DFT results

Crystal, Symmetry, Case, Functional, Result, lab value
TiP-type HfP, P63/mmc, -, RPBE, formation energy -1.29 eV atom⁻¹, -
Sc2AlN3, I4/mmm, -, r²SCAN0, calculated minimum direct band gap 2.540 eV, -
HfZrN2O, Cm, +1.5% biaxial strain in the (010) plane, r2SCAN, harmonic mean of the directional hole effective masses 0.990 mₑ; E_strained − E_unstrained 7.722 meV per atom; average of the two in-plane principal stresses (tension taken as positive) 6.880 GPa, -
ordered ZrGe0.5Si0.5O4, R3m, -, PBE, volume 24.9 A^3/atom, -
InP, P63mc, on the lattice of InAs, RPBE, calculated band gap 0.00 eV, "InP (P63mc): band gap 1.42 eV (nanostructure, 300 K, photoluminescence)"
In2AsP, P-4m2, -1.2% biaxial strain in the (001) plane, GW (G₀W₀@PBE), calculated minimum direct band gap 0.622 eV, -
CoF2, P42/mnm, -, PBEsol, highest spin moment of any atom 2.626 μB, "ordered moment 2.57 μB (for Co, at a low temperature)"
RuRhNi2Al4, R-3m, -, SevenNet-0 (machine-learned potential), elastic constant C44 32.05 GPa; Hill-averaged Poisson ratio 0.402; aggregate compressional wave velocity VP 5.767 km/s; polycrystalline shear wave velocity 2.331 km/s; θD from the mean sound velocity 335.5 K, -